First-principles data

[r²SCAN] Cr6RuSi (Pm-3): N_3d(E_F) of Cr in states/(eV·Cr atom) = 0.20, N_4d(E_F) of Ru in states/(eV·Ru atom) = 0.20, N_3p(E_F) of Si in states/(eV·Si atom) = 0.053
[HSE06] ZnSr2Ge2O7 (P-42_1m, no. 113): calculated minimum direct energy gap = 5.03 eV, calculated band gap with SOC = 5.03 eV; vs experimental value: band gap = 4.31 eV (powder, 295 K, diffuse reflectance)
[r²SCAN] SnS (I4/m, no. 87): r²SCAN bandgap excluding SOC = 1.04 eV; vs experimental value: SnS (orthorhombic, Pnma): band gap = 1.09 eV (300 K, direct)
[r²SCAN] Ga5Zn2Mg5 (C2/m, no. 12): shortest Zn–Ga bond length = 2.51 Å, NN Ga–Ga separation = 2.65 Å, shortest Mg–Ga bond length = 2.83 Å, shortest Mg–Zn bond length = 2.87 Å
[r²SCAN] Y2O3 (P21/m): calculated E_gap = 3.34 eV; vs experimental value: Y2O3 (Ia-3): band gap = 5.6 eV (approximate)
[r²SCAN] LiSiSe2 (P-1, no. 2): energy above the hull (EAH) = 0.0 meV per atom, atomization energy per atom = 3.69 eV atom⁻¹, crystallographic density D_x = 3.52 g cm⁻³
[r²SCAN] LaYIn (I4mm): In 5s orbital occupancy per atom = 1.2, DOS-weighted average of E − E_F over occupied In 5s states = -5.54 eV, In 5p orbital occupancy per atom = 2.2, DOS-weighted average of E − E_F over occupied In 5p states = -1.61 eV
[r²SCAN] Mg3Ag6Ga (P21/m): DOS(E_F) = 0.26 per eV per atom